Computed values

crystal, symmetry, theory, volume [Å³/atom], experiment
tetragonal YPO4, -, DFT-HSE06, 12, volume 11.87 Å³/atom (diffraction)
CsCdAuS2, No. 67, r²SCAN+D4, 28, volume 27.93 Å³/atom (diffraction)
sursassite (Mn2Al3Si3O11(OH)3), -, LAK, 9, volume 9.33 Å³/atom (diffraction)
cubic Sc2O3, -, rVV10, 12, volume 11.96 Å³/atom (diffraction)